DFT results

With DFT-PBE, we obtain for Hf3ZrNb2N6 (P3m1) (-1.2% biaxial strain in the (0001) plane) an atomic volume of 11.3 A^3/atom.
With DFT-PBEsol, we obtain for MgPbS₂ (R3m) an atomic volume of 27.7 A^3/atom.
With DFT-PBEsol, we obtain for ordered Ge₀.₂₅Si₀.₇₅O₂ (C2) (biaxial ε_∥ = +2%, (001) plane) an atomic volume of 15.2 A^3/atom.
With DFT-r2SCAN, we obtain for Hf2CN (C2/m) an atomic volume of 12.0 A^3/atom.
Calculations on ordered Sn₀.₂₅Ge₀.₇₅ (C2/m) with DFT (LDA) yield an atomic volume of 25.4 A^3/atom.
With DFT-PBE, we obtain for Cl₃Li₂P₃Ta₂ (Amm2) an atomic volume of 18.7 A^3/atom.
Calculations on Hg₂PdZn (Pmm2) with DFT-PBE yield an atomic volume of 18.7 A^3/atom.
Calculations on In3TeSeS (Cm) with r²SCAN+D3(BJ) yield an atomic volume of 31.2 A^3/atom.
With DFT-PBEsol, we obtain for ordered Mg₀.₄Hg₀.₆S (Imm2) an atomic volume of 24.2 A^3/atom.
Calculations on tetragonal rutile tin dioxide (biaxial ε_∥ = +2%, (001) plane) with DFT-PBE yield an atomic volume of 13.0 A^3/atom. Measurements on unstrained SnO2 (P42/mnm) find a volume of 11.91 Å³/atom (diffraction).
Calculations on FeCoSi2 (P21) with SevenNet-l3i5 (machine-learned potential) yield an atomic volume of 10.9 A^3/atom.
Calculations on AlGa₄In₂N₇ (Imm2) with PET-OMat-S+D3(BJ) (machine-learned potential) yield an atomic volume of 12.4 A^3/atom.
With WC, we obtain for 3C-SiC (F-43m) an atomic volume of 10.5 A^3/atom. Measurements on it find a volume of 10.35 Å³/atom (diffraction).
Calculations on MgPb (P4/mmm) with DFT-PBE yield an atomic volume of 26.4 A^3/atom.
Calculations on tetragonal sodium tantalate with DFT-PBEsol yield an atomic volume of 11.9 A^3/atom. Experiment gives NaTaO3 (Pnma) a volume of 11.74 Å³/atom (diffraction).
With DFT-PBE, we obtain for V2O5 (I4/mmm) an atomic volume of 15.7 A^3/atom. In experiments on V2O5 (Pmmn), the volume is 12.65 Å³/atom (diffraction).
Calculations on Ti3Ta3Al2C4 (P-3m1) with DFT-PBEsol yield an atomic volume of 12.7 A^3/atom.
Calculations on Cd3SeTe2 (Cm) (Cm order with 39% unlike pairs) with PBE+D3 yield an atomic volume of 32.9 A^3/atom.
Calculations on Ca2ZnN2 (I4/mmm) with SevenNet-0 (machine-learned potential) yield an atomic volume of 16.4 A^3/atom. Experimentally, Ca2ZnN2 (I4/mmm) has a volume of 16.26 Å³/atom (diffraction).
Calculations on tetragonal PbTiO3 (P4mm) (at 4 GPa) with DFT-PBEsol yield an atomic volume of 12.0 A^3/atom. In the lab, PbTiO3 (P4mm) at ambient pressure shows a volume of 12.62 Å³/atom (298 K, diffraction).
With vdW-DF-C09, we obtain for potassium cadmium trichloride (KCdCl₃) (Pm3̄m) an atomic volume of 27.6 A^3/atom.
With DFT-PBEsol, we obtain for O₃ScY (R3c) an atomic volume of 12.6 A^3/atom.
Calculations on CdCeNi₄ (F4̄3m) (uniaxial strain ε = -0.75% along [001]) with DFT-PBE yield an atomic volume of 14.8 A^3/atom. Experimentally, unstrained CdCeNi4 (F-43m) has a volume of 14.72 Å³/atom (diffraction).
Calculations on defect chalcopyrite CdGa2Se4 (I-4) with PET-MAD-S 1.6 (machine-learned potential) yield an atomic volume of 26.1 A^3/atom. Experiment gives it a volume of 25.28 Å³/atom (diffraction).
With PBE+D3(BJ), we obtain for HfS₆Sn₂ (C2/m) (pressure: 4.5 GPa) an atomic volume of 20.3 A^3/atom.
With DFT-PBEsol, we obtain for La₂NiO₄ (Fmmm) an atomic volume of 13.0 A^3/atom. Experiment gives La2NiO4 (Cmce) a volume of 13.44 Å³/atom (diffraction).
With DFT-PBEsol, we obtain for GaGeO₇ScSi (P1) (biaxial ε_∥ = -2%, (001) plane) an atomic volume of 11.0 A^3/atom.
With DFT (LDA), we obtain for yttrium monochloride (YCl) (R3̄m) an atomic volume of 25.4 A^3/atom.
With DFT-r2SCAN, we obtain for MoSi₄V₂Zr (Pmm2) an atomic volume of 14.8 A^3/atom.
With DFT (LDA), we obtain for TiCrN2 (P-6m2) (at 4 GPa) an atomic volume of 8.3 A^3/atom.
Calculations on tetragonal perovskite barium titanate (biaxial ε_∥ = -1.5%, (100) plane) with SevenNet-0 (machine-learned potential) yield an atomic volume of 13.3 A^3/atom. When unstrained BaTiO3 (P4mm) is measured, the volume is 12.81 Å³/atom (298 K, diffraction).
Calculations on N₈Nb₄Ta₃Zr (P3m1) (pressure: 3 GPa) with MACE-MPA-0 (machine-learned potential) yield an atomic volume of 10.9 A^3/atom.